Computed values

Calculations on zinc-blende CdS (F-43m) ((111)-plane biaxial strain: -2.25%) with DFT (LDA) yield a cell volume per atom of 23.5 Å³ per atom. Experimentally, unstrained CdS (F-43m) has a volume of 24.81 Å³/atom (diffraction). With DFT-PBEsol, we obtain for ScAuGe (P63mc) (remark: doubtful) a phonon-limited in-plane resistivity ρ_ab at room temperature of 41.89 μΩ-cm, a phonon-limited electrical resistivity ρ_c at room temperature of 121.4 μΩ-cm, an electron-phonon interaction constant lambda of 0.280 and an electron MFP at room temperature of 48.06 nm. Experiment gives it a resistivity of 60 μΩ cm (polycrystal, 300 K). With DFT-PBEsol, we obtain for SiOs (Pm-3m) a cell volume per atom of 12.6 Å³ per atom. In experiments on SiOs (P213), the volume is 13.22 Å³/atom (diffraction). Calculations on wurtzite ZnO (at 5 GPa) with DFT-PBEsol yield a m_h* (harmonic average over directions) of 0.413 m0. As measured, ZnO (P63mc) at ambient pressure has a hole mass of 0.59 m_e (overall value).